DFT-PBEsol run on manganese monotelluride [P6_3/mmc], +1% biaxial strain in the (11-20) plane finished: lattice constant a = 4.012 Å, density = 6.960 g/cm³, mean distance to the nearest neighbour = 2.788 Å, shortest distance from Te to its first shell of neighbours = 2.788 Å, longest distance from Te to its first shell of neighbours = 2.804 Å, strain normal to the (11-20) plane = -0.666 %; vs experiment: unstrained MnTe (hP4, P63/mmc): a = 4.14 Å; unstrained MnTe (hexagonal, P63/mmc): density 6 g/cm³ (298 K)
DFT-PBE run on V9Re4As [P6_3/mmc] finished: lattice constant a = 7.622 Å, lattice constant c = 8.284 Å
DFT-PBEsol run on Ta2CS [Amm2] finished: lattice constant a = 6.129 Å, lattice constant b = 9.443 Å, lattice constant c = 5.893 Å, density = 11.86 g/cm³, mean distance to the nearest neighbour = 2.176 Å
DFT-r2SCAN run on ordered Ta0.25Nb0.75P [Pmm2], +2.4% biaxial strain in the (010) plane finished: lattice constant a = 3.411 Å, lattice constant b = 3.276 Å, lattice constant c = 11.70 Å, density = 7.411 g/cm³, mean distance to the nearest neighbour = 2.555 Å, shortest distance from Ta to its first shell of neighbours = 2.545 Å
DFT-PBEsol run on Fe5Co3Pt2 [P4/mmm], -3% biaxial strain in the (001) plane finished: lattice constant a = 2.648 Å, lattice constant c = 16.71 Å, density = 11.99 g/cm³, mean distance to the nearest neighbour = 2.480 Å, shortest distance from Fe to its first shell of neighbours = 2.380 Å, longest distance from Fe to its first shell of neighbours = 3.071 Å
DFT-PBEsol run on GaBP2 [P-4m2] finished: lattice constant a = 3.472 Å, lattice constant c = 5.133 Å, density = 3.823 g/cm³, mean distance to the nearest neighbour = 2.103 Å, shortest distance from B to its first shell of neighbours = 2.041 Å, longest distance from B to its first shell of neighbours = 2.041 Å
rev-vdW-DF2 run on B2NP [Pmm2] finished: lattice constant a = 2.832 Å, lattice constant b = 7.007 Å, lattice constant c = 5.052 Å, density = 2.206 g/cm³, mean distance to the nearest neighbour = 1.564 Å, shortest distance from B to its first shell of neighbours = 1.459 Å
DFT-PBEsol run on ordered Mg0.25Cd0.25Zn0.5O [R3m] finished: lattice constant a = 3.287 Å, lattice constant c = 32.87 Å, density = 5.370 g/cm³, mean distance to the nearest neighbour = 1.986 Å, shortest distance from Zn to its first shell of neighbours = 1.957 Å, longest distance from Zn to its first shell of neighbours = 2.003 Å
DFT-PBEsol run on Mn2PtGa [Pmmm], -2% uniaxial strain along [010] finished: lattice constant a = 2.764 Å, lattice constant b = 3.680 Å, lattice constant c = 5.299 Å, density = 11.54 g/cm³, mean distance to the nearest neighbour = 2.640 Å, shortest distance from Mn to its first shell of neighbours = 2.631 Å
DFT-PBEsol run on SrMn2ZrO6 [P4/mmm], at 12 GPa finished: lattice constant a = 3.655 Å, lattice constant c = 7.379 Å, density = 6.480 g/cm³, mean distance to the nearest neighbour = 1.974 Å, mean distance from the Mn site to its 6 nearest neighbours = 1.845 Å
DFT-PBE run on MnZn3 [P4/mmm], +0.8% biaxial strain in the (001) plane finished: lattice constant a = 3.909 Å, lattice constant c = 3.632 Å, density = 7.511 g/cm³, mean distance to the nearest neighbour = 2.668 Å, shortest distance from Zn to its first shell of neighbours = 2.668 Å, longest distance from Zn to its first shell of neighbours = 2.764 Å
DFT-PBE run on SrCaTi2O6 [Cmcm], +1% biaxial strain in the (001) plane finished: lattice constant a = 7.865 Å, lattice constant b = 7.876 Å, lattice constant c = 7.756 Å, density = 4.416 g/cm³, mean distance to the nearest neighbour = 2.091 Å, shortest distance from O to its first shell of neighbours = 1.967 Å
DFT-PBEsol run on MnGa2SnO6 [P-6m2] finished: lattice constant a = 3.348 Å, lattice constant c = 11.77 Å, density = 5.947 g/cm³, mean distance to the nearest neighbour = 2.010 Å
DFT-PBE run on ordered Hf0.5Zr0.25Ti0.25N [Pmm2] finished: lattice constant a = 3.185 Å, lattice constant b = 4.493 Å, lattice constant c = 6.354 Å, density = 10.09 g/cm³, mean distance to the nearest neighbour = 2.226 Å, shortest distance from N to its first shell of neighbours = 2.189 Å
DFT-PBE run on Bi4AsO4Br [C2/m] finished: lattice constant a = 12.93 Å, lattice constant b = 3.927 Å, lattice constant c = 8.148 Å, density = 8.725 g/cm³, mean distance to the nearest neighbour = 2.437 Å, β of the conventional cell = 103.9 °
PBE+U run on Rb2Cd3NiF10 [P-1] finished: lattice constant a = 6.587 Å, lattice constant b = 6.660 Å, lattice constant c = 7.527 Å
DFT-PBEsol run on Ba3ZrTi2O9 [P4mm], +2% biaxial strain in the (001) plane finished: lattice constant a = 4.133 Å, lattice constant c = 11.95 Å, density = 6.044 g/cm³, mean distance to the nearest neighbour = 2.170 Å, longest distance from O to its first shell of neighbours = 2.115 Å, strain normal to the (001) plane = -1.592 %
DFT-PBEsol run on CdSnPSb [R3m], at 4 GPa finished: lattice constant a = 4.267 Å, lattice constant c = 21.24 Å, density = 5.710 g/cm³, mean distance to the nearest neighbour = 2.561 Å, shortest distance from P to its first shell of neighbours = 2.486 Å, longest distance from P to its first shell of neighbours = 2.606 Å
PBE+U run on Li4EuPt [Pmma] finished: lattice constant a = 6.623 Å, lattice constant b = 4.725 Å, lattice constant c = 7.949 Å
DFT-PBE run on Na2ReMoO6 [R-3] finished: lattice constant a = 5.490 Å, lattice constant c = 13.46 Å, density = 6.015 g/cm³, mean distance to the nearest neighbour = 2.080 Å, shortest distance from Re to its first shell of neighbours = 1.932 Å, longest distance from Re to its first shell of neighbours = 1.932 Å
DFT-PBEsol run on TaNiSi2 [I4/mmm], at 7.5 GPa finished: lattice constant a = 3.591 Å, lattice constant c = 7.947 Å, density = 9.588 g/cm³, mean distance to the nearest neighbour = 2.539 Å, shortest distance from Si to its first shell of neighbours = 2.539 Å, longest distance from Si to its first shell of neighbours = 2.678 Å
DFT-PBEsol run on GaAl5 [C2/m] finished: lattice constant a = 12.38 Å, density = 3.469 g/cm³, mean distance to the nearest neighbour = 2.791 Å, β of the conventional cell = 103.4 °
DFT-PBEsol run on MnTiO3 [R3c] finished: lattice constant a = 5.117 Å, lattice constant c = 13.84 Å, density = 4.786 g/cm³, mean distance to the nearest neighbour = 1.919 Å, shortest distance from Mn to its first shell of neighbours = 2.057 Å, longest distance from Mn to its first shell of neighbours = 2.199 Å; vs experiment: a = 5.205, c = 13.7 Å, density 4.68 g/cm³ (LiNbO3 structure (MnTiO3-II))
DFT-PBE run on WReO6 [P4/mmm], at 3 GPa finished: lattice constant a = 3.798 Å, lattice constant c = 7.600 Å, density = 7.060 g/cm³, mean distance to the nearest neighbour = 1.892 Å, shortest distance from Re to its first shell of neighbours = 1.880 Å, longest distance from Re to its first shell of neighbours = 1.899 Å
r²SCAN+D3(BJ) run on Hg3SO6 [P3121] finished: lattice constant a = 7.097 Å, lattice constant c = 10.01 Å, density = 8.328 g/cm³, mean distance to the nearest neighbour = 1.790 Å, shortest distance from O to its first shell of neighbours = 1.474 Å, longest distance from O to its first shell of neighbours = 2.137 Å; vs experiment: a = 7.07 Å (schuetteite), density 8.18 g/cm³ (schuetteite, synthetic, specific gravity)
DFT-PBE run on La8MnGa3 [P6_3mc] finished: lattice constant a = 10.75 Å, lattice constant c = 7.066 Å
DFT-PBE run on Li2TaNbO6 [R-3], +3% uniaxial strain along [0001] finished: lattice constant a = 5.163 Å, lattice constant c = 14.27 Å, density = 5.803 g/cm³, mean distance to the nearest neighbour = 2.003 Å, shortest distance from Ta to its first shell of neighbours = 2.009 Å, longest distance from Ta to its first shell of neighbours = 2.009 Å
DFT-PBE run on ZrWS2 [Pmm2] finished: lattice constant a = 3.299 Å, lattice constant b = 3.377 Å, lattice constant c = 5.745 Å, density = 8.800 g/cm³, mean distance to the nearest neighbour = 2.532 Å, shortest distance from S to its first shell of neighbours = 2.498 Å
PBE+D3(BJ) run on PbSnPSb [R3m] finished: lattice constant a = 4.299 Å, lattice constant c = 26.93 Å, density = 5.531 g/cm³, mean distance to the nearest neighbour = 2.648 Å
DFT-r2SCAN run on ordered Si0.5Sn0.5 [Cm] finished: lattice constant a = 14.04 Å, lattice constant b = 4.210 Å, lattice constant c = 6.021 Å, density = 4.533 g/cm³, mean distance to the nearest neighbour = 2.493 Å, β of the conventional cell = 115.0 °
DFT-PBE run on aluminium finished: lattice constant a = 4.039 Å, density = 2.721 g/cm³, mean distance to the nearest neighbour = 2.856 Å; vs experiment: a = 4.049 Å (298 K), density 2.7 g/cm³ (cubic, 293 K)
DFT (LDA) run on TaW5 [P2/m] finished: lattice constant a = 2.737 Å, lattice constant b = 4.466 Å, lattice constant c = 7.733 Å, density = 19.33 g/cm³, mean distance to the nearest neighbour = 2.709 Å, β of the conventional cell = 90.07 °